| formula | symmetry | case | functional | Curie temperature from linear-response exchange parameters [K] | measured |
|---|---|---|---|---|---|
| FeCoSi | P-3m1 | transition: Curie | r2SCAN linear response, Monte Carlo | 1058 | - |
| Heusler Co2TiGe | - | transition: Curie | r2SCAN linear response, Monte Carlo | 681 | Curie temperature 380 K (by SQUID magnetometry, on a polycrystal) |